Simulation summary

Task: estimate the r2SCAN meta-GGA result for cubic Gd3Au4Bi4 (space group P-43m).
Answer: energy of formation -0.62 eV/atom

Task: estimate the DFT (PBE) result for monoclinic La4O4SeS (space group C2/c).
Answer: energy of formation -3.12 eV/atom

Q: What does r2SCAN meta-GGA give for monoclinic ScMgNiAl (space group C2/m)?
A: The volume is 17.3 Å³/atom.

Task: estimate the r2SCAN meta-GGA result for monoclinic NaNiFeO4 (space group P2/m).
Answer: energy of formation -1.42 eV/atom

Task: estimate the r2SCAN meta-GGA result for hexagonal ThAl2 (space group P6/mmm).
Answer: density 6.76 g/cm³, cohesive energy 4.88 eV/atom and states at Fermi level 0.14 per eV per atom
As measured, ThAl2 (P6/mmm) has a density of 6.822 g/cm³ (X-ray density).

Q: What does PBEsol+DMFT at 600 K give for Cs2ZnFeO4 (space group I-4) (double counting: following, kelvin: 600)?
A: The magnetic ions' share of the states at the poorer edge of that gap is 39 %.

Q: What does r2SCAN meta-GGA give for cubic Ca2Ge (space group Fm-3m)?
A: The energy of formation is -0.72 eV/atom.

Task: estimate the AFQMC on cohesion (with the RPA's size correction) result for orthorhombic Li2O (space group Pnma).
Answer: cohesive energy by AFQMC 3.96 eV per atom and share of the cohesive energy that comes from correlation 36 %
Experimentally, Li2O (Fm-3m) has a cohesive energy of 1168 kJ/mol (atomization energy of the solid, per formula unit).

Q: What does DFT (PBEsol) give for hexagonal RbSnF3 (space group P63mc)?
A: The energy of formation is -2.43 eV/atom.

Q: What does r2SCAN+U give for triclinic Fe2O3 (space group P-1)?
A: The volume is 11.0 Å³/atom.
In the lab, Fe2O3 (R-3c) shows a volume of 10.06 Å³/atom (diffraction).

Q: What does DFT (PBE) give for Sr2Ca3Y4O11 (space group C2/m)?
A: The density is 4.60 g/cm³, the energy above competing phases is 21 meV/atom and the cohesive energy is 6.20 eV/atom.

Task: estimate the PBEsol, harmonic result for cubic MgMnAlH6 (space group F-43m).
Answer: lowest optical phonon at Γ (negative if imaginary) by PBEsol 181 cm⁻¹, highest phonon at Γ without the LO shift by PBEsol 1948 cm⁻¹, lowest phonon among the waves that double the cell (negative if imaginary) by PBEsol 134 cm⁻¹, most imaginary phonon (negative, or 0 if there is none) by PBEsol 0 cm⁻¹, top of the phonon spectrum by PBEsol 1980 cm⁻¹ and mean phonon frequency by PBEsol 807 cm⁻¹

Task: estimate the r2SCAN meta-GGA result for orthorhombic SrGeOS2 (space group P212121).
Answer: density 3.69 g/cm³ and cohesive energy 4.54 eV/atom
In the lab, SrGeOS2 (orthorhombic) shows a density of 3.51 g/cm³ (calculated from X-ray cell).

Q: What does r2SCAN+rVV10 give for Pt3RhTe6 (space group R3m)?
A: The density is 10.14 g/cm³, the energy above competing phases is 12 meV/atom, the cohesive energy is 4.34 eV/atom and the states at Fermi level is 0.41 per eV per atom.

Q: What does a Pourbaix diagram (r2SCAN, with tabulated energies of ions and oxides) give for hexagonal NbBeB (space group P-6m2) (pH: 7)?
A: The driving force to decompose in water at pH 7 and 1.23 V is 6.59 eV per atom, the share of its atoms other than O and H that dissolve or leave as gas at pH 7 and 1.23 V is 17 % and the volume of the solids with oxygen that it turns into at pH 7 and 1.23 V, over its own is 2.9.

Q: What does r2SCAN meta-GGA give for orthorhombic GeV2O6 (space group Pnnm)?
A: The density is 5.18 g/cm³ and the cohesive energy is 5.71 eV/atom.